{"compound": "Mo", "space_group": "Im-3m", "system": "(110) surface, 15.7 Å film", "method": "optB86b-vdW", "work function Φ [eV]": 4.75, "experiment": "work function = 4.95 eV ((110) face)"}